formula & symmetry & case & experiment & method & volume per atom [Å^3/atom] \\
\hline
hexagonal praseodymium(III) oxide & - & -1% biaxial strain in the (10-10) plane & unstrained Pr2O3 (P321): volume = 15.40 Å³/atom (diffraction) & MACE-MPA-0 (machine-learned potential) & 15.9 \\
HfSSe₃V & P3m1 & +2% uniaxial strain along [11-20] & - & PBE+D3(BJ) & 21.2 \\